{"compound": "B2 cobalt monoaluminide", "method": "GGA-PBEsol", "volume [Å³ per atom]": 11.3}
{"compound": "zinc-blende CdS", "space_group": "F-43m", "system": "-2% uniaxial strain along [001]", "method": "r²SCAN", "volume [Å³ per atom]": 25.2, "observed": "unstrained CdS (F-43m): volume = 24.81 Å³/atom (diffraction)"}
{"compound": "Bi1 Li1 O6 Sn1 Ti1", "space_group": "R3", "system": "uniaxial strain ε = +2.25% along [11-20]", "method": "GGA-PBEsol", "volume [Å³ per atom]": 12.0}
{"compound": "N5 Ta1 Ti4", "space_group": "Immm", "method": "GGA-PBEsol", "volume [Å³ per atom]": 9.6}
{"compound": "Ba1 K1 O3 V1", "space_group": "Cmce", "method": "PBE+U", "volume [Å³ per atom]": 18.9}
{"compound": "InAl6P5As2", "space_group": "Imm2", "method": "PET-MAD-S 1.6 (machine-learned potential)", "volume [Å³ per atom]": 21.9}
{"compound": "Al1 Ga1 In1 Sb3", "space_group": "P1", "system": "Imm2 ordering", "method": "PET-OMAD-S (machine-learned potential)", "volume [Å³ per atom]": 30.7}
{"compound": "rock-salt InAs", "space_group": "Fm-3m", "method": "revPBE", "volume [Å³ per atom]": 24.8, "observed": "InAs (F-43m): volume = 27.79 Å³/atom (diffraction)"}